Formula; Symmetry; Case; Method; Volume [Å3/atom]; experimental value
orthorhombic lanthanum lutetium oxide; -; -3.6% biaxial strain parallel to (100); SevenNet-0 (machine-learned potential); 14; -
VFe4AlSi2; R-3m; R-3m site ordering, fraction of unlike pairs = 50%; MACE-MPA-0 (machine-learned potential); 11; -
Ba6MgCu; I4/mmm; -; DFT-r2SCAN; 51; -
Co2PtCu4; Imm2; -; DFT-r2SCAN; 12; -
Sc2FeZn4Ge2; I4/mmm; non-spin-polarized; DFT-PBEsol; 16; -
BeAs2; C2/c; +1.6% biaxial strain parallel to (001); DFT-PBEsol; 19; -
WInCl6; F-43m; -; DFT (LDA); 25; -
WFe3Si2; P4/mmm; under 3 GPa pressure; PET-OMAD-S (machine-learned potential); 11; -
Ba2HfOS3; Immm; -; AM05; 24; -
Ti3Ru2Ga3; P-62m; -; DFT-r2SCAN; 16; -
TaNb3As4Se4; C2; -; DFT-r2SCAN; 19; -
zinc-blende CdSe; F-43m; -; Stillinger-Weber (force field); 28; CdSe (P63mc): volume = 28.05 Å³/atom (diffraction)
Mo3S2Te4; P3m1; under 1.5 GPa pressure; HSE06+D3(BJ); 21; -
Y2IrPd3; R-3m; -; HISS; 18; -
C18H4Cl4N4S4; P-1; under 2 GPa pressure; PET-MAD-S 1.6+D3(BJ) (machine-learned potential); 12; C18H4Cl4N4S4 (P-1) at ambient pressure: volume = 13.47 Å³/atom (93 K, diffraction)
CrRu2Rh6; C2/m; -1.2% biaxial strain parallel to (001); DFT-r2SCAN; 13; -
zinc orthovanadate (Zn3V2O8); R-3m; -2% biaxial strain parallel to (0001); DFT-r2SCAN; 11; -
BC8 silicon; -; uniaxial strain ε = -1.5% along [110]; GFN1-xTB (tight binding); 20; unstrained Si (Ia-3): volume = 18.26 Å³/atom (diffraction)
Ti3Sn; Pm-3m; +1.2% biaxial strain in the (110) plane; PET-OMat-S (machine-learned potential); 18; -
Sr6SnSiNF; F-43m; -; r²SCAN+SOC; 27; -
Ru2Cu7; Immm; -; DFT-r2SCAN; 12; -
Ba2CoPtN; P4/mmm; under 6 GPa pressure; DFT-PBEsol; 20; -
Sc5Ge3; P63/mcm; +1.5% biaxial strain parallel to (0001); r²SCAN+SOC; 21; -
YHf2Al4; I4/mmm; -0.8% biaxial strain parallel to (001); DFT-PBEsol; 20; -